Compound; Symmetry; System; Method; Remark; Result; measured
CdSnSb2; R3m, rhombohedral; -; DFT-PBE; -; "DOS within ~0.2 eV of EF 0.210 states/eV per atom; avg. Fermi velocity vF 4.634 10⁵ m/s"; -
Rb2Te; P63/mmc, hexagonal; at 4.5 gigapascals; revPBE+D3(BJ); -; volume 34.0 Å³ per atom; -
Fe3Co2; C2/m, monoclinic; under biaxial strain of +2% in the (010) plane, other dimensions fixed; DFT-PBE; -; "DOS within ~0.2 eV of EF 0.639 states/eV per atom; spin polarisation of the electronic states near the Fermi level -54.48 %; largest local spin magnetic moment μ_spin 2.661 μB; mean biaxial stress (tension positive) 7.572 GPa"; -
Co3In2Te2; R-3m; spins ferromagnetic; DFT-PBEsol; -; volume 18.2 Å³ per atom; -
β-InSe; P63/mmc; -0.8% biaxial strain in the (0001) plane; PBE+D3; without LO-TO splitting; highest-frequency Γ mode without LO–TO splitting 230 cm⁻¹; unstrained InSe (P63/mmc): highest zone-centre phonon 226.7 cm⁻¹ (single crystal, Raman)
GeO2; P63/mmc; -; AM05; -; volume 20.8 Å³ per atom; GeO2 (P42/mnm): volume 9.22 Å³/atom (diffraction)
ordered In0.5Ga0.5N; P3m1, trigonal; at 8 gigapascals; DFT-PBE; -; calculated electronic band gap 0.40 eV; In0.5Ga0.5N (alloy, wurtzite, P63mc): band gap 1.75 eV (film, 295 K, optical absorption)
ordered Cs0.5Li0.5Ge; Imm2, orthorhombic; -; DFT-PBEsol; -; volume 41.3 Å³ per atom; -
ordered Sn0.5Ge0.25Si0.25; C2/m, monoclinic; ε_biax = +1.5% in the (100) plane; DFT-PBE; -; volume 29.3 Å³ per atom; -
Fe3Si; Fm-3m; -; DFT-PBE; -; net spin moment 1.25 μ_B/atom; saturation moment per atom 1.15 μB (D0_3, polycrystal, 300 K, MPMS magnetometry)
SnGeSb4S8; -; nanosheet; DFT-PBE; -; "mean nearest-neighbor separation 2.626 Å; thickness t measured between outermost atomic centres 10.48 Å; lattice parameter a 3.893 Å; b-axis lattice constant 6.781 Å; mean first-shell distance at the S site 2.817 Å"; -
PdCo3; Pm-3m, cubic; -; PET-OMat-S (machine-learned potential); -; bulk elastic modulus 168 GPa; -
6H-SiC; P63mc, hexagonal; P63mc starting geometry; MEAM (force field); -; volume 10.4 Å³ per atom; volume 10.36 Å³/atom (6-layer polytype, diffraction)
Co2Cu2AlGaAs2; Pm, monoclinic; ε_biax = +2.4% in the (100) plane; DFT-r2SCAN; -; DOS within ~0.2 eV of EF 0.400 states/eV per atom; -
MoW3Se6Te2; -; nanosheet, uniaxially strained in-plane by +2%, normal to a shortest lattice vector, remaining dimensions unchanged; DFT-PBE; -; "elastic strain energy 4.270 meV atom⁻¹; uniaxial stress (tension positive) 2.020 N/m"; -
PbZrO3; Amm2, orthorhombic; ε_biax = -3% in the (100) plane; DFT-PBEsol; without LO-TO splitting; highest-frequency Γ mode without LO–TO splitting 635 cm⁻¹; -
α-cristobalite SiO2; -; ε_biax = +3.6% in the (001) plane; DFT-PBEsol; without LO-TO splitting; highest-frequency Γ mode without LO–TO splitting 1200 cm⁻¹; unstrained SiO2 (P41212): highest zone-centre phonon 1196 cm⁻¹ (powder, infrared spectroscopy)
ordered Ge0.25Si0.75O2; C2/m, monoclinic; ε_biax = -1.5% in the (100) plane; DFT-PBEsol; -; "direction-averaged hole mass mh (harmonic mean) 1.293 m₀; elastic strain energy 6.429 meV atom⁻¹; mean biaxial stress (tension positive) -7.935 GPa"; -
BiSb5Se3Te6; -; nanosheet; revPBE+D3(BJ); -; electron effective mass m* 0.10 m₀; -
ordered Sn0.125Si0.375Ge0.5; P-43m, cubic; ε_biax = +2% in the (001) plane; DFT-r2SCAN; -; volume 23.6 Å³ per atom; -
ordered HfS1.5Se0.5; P3m1, trigonal; under biaxial strain of +3% in the (0001) plane, other dimensions fixed; PBE+D3(BJ); -; electron effective mass m* 0.72 m₀; -
Cs2NaAuCl6; I4/mmm, tetragonal; at 6 gigapascals; HSE06@PBE; -; calculated electronic band gap 1.54 eV; -
IrRh2NiAl4; Pmm2; -; DFT-r2SCAN; doubtful: it includes the strain energy of another functional's geometry; enthalpy of formation -1.00 eV/atom; -
KMn4SbO7; Cmc21; -; PBE+U; -; net spin moment 0.00 μ_B/atom; -